A-type Eu2O3 (space group P-3m1) by GGA-PBE → density of electronic states g(E) within roughly 0.2 eV on either side of the Fermi level 1.531 states/eV per atom, spin polarization ratio near the Fermi energy 100 %, largest local spin magnetic moment μ_spin 6.102 μB
B3N2P (space group Cm) by MACE-MPA-0+D3(BJ) (machine-learned potential) (remark: doubtful: it relaxed to a cell whose proportions differ from the given one's by over 8%) → Debye temperature Θ_D from the average sound velocity 1035 K
Sn3GeSi2N8 (space group Imm2) by GGA-PBEsol → theoretical bandgap 0.9 eV
HgZn3S4 (space group P3m1), biaxially strained by +1.5% in the (0001) plane by GGA-PBE → strain perpendicular to the (0001) plane -0.946 %
wurtzite CdSe (space group P63mc), -2.4% biaxial strain in the (0001) plane by bond-order (force field) → E_strain 10.74 meV/atom, average of the two in-plane principal stresses (tension taken as positive) -2.720 GPa
Si2GeSn (space group P3m1), biaxially strained by +0.8% in the (11-20) plane by r²SCAN → strain perpendicular to the (11-20) plane -0.603 %
SnGe2Te3 (space group P3m1) by GGA-PBE → enthalpy of formation -0.1 eV per atom
MgZnO2 (space group R-3m), [0001] axis strained uniaxially by -3% by GGA-PBEsol → lowest zone-center optical phonon frequency (negative if imaginary) 178.7 1/cm, average high-frequency dielectric constant 4.011
BaPbZr2O6 (space group P4/mmm), [110] axis strained uniaxially by +1.5% by GGA-PBE → electron band mass 0.47 mₑ
In3GaP4 (space group P-4m2), -1.6% biaxial strain in the (001) plane by GGA-PBE (remark: without LO-TO splitting) → highest optical phonon frequency at Γ 341 1/cm
LaVO2S (space group P4/mmm), at 8 GPa by GGA-PBEsol → unit-cell edge length a 3.860 Å, c 4.484 Å, theoretical density 6.312 g cm⁻³, mean distance to the closest neighbouring atom 2.152 Å, minimum first-shell coordination distance d_min of V 1.930 Å, longest V–X distance (X = first-shell neighbor) 1.930 Å
2H-SiC (space group P63mc), +0.75% biaxial strain in the (0001) plane by non-SCC DFTB (tight binding) → E_strain 1.919 meV/atom, average of the two in-plane principal stresses (tension taken as positive) 3.764 GPa
Sn2CSi2 (space group R3m) by SevenNet-0 (machine-learned potential) → lowest zone-center optical phonon frequency (negative if imaginary) 32.50 1/cm
Ca4BiAs (space group I4mm), at 1 gigapascals by GGA-PBE (remark: without LO-TO splitting) → highest optical phonon frequency at Γ 231 1/cm
rutile SnO2 (space group P42/mnm) by GGA-PBE → volume per atom 13 Å^3/atom; vs measured: volume = 11.91 Å³/atom (diffraction)
L12 Fe3Ga, [001] axis strained uniaxially by -2.4% by GGA-PBE → theoretical density 8.079 g cm⁻³, mean distance to the closest neighbouring atom 2.569 Å, minimum first-shell coordination distance d_min of Ga 2.569 Å, longest Ga–X distance (X = first-shell neighbor) 2.614 Å, avg. transverse strain ε_T 1.124 %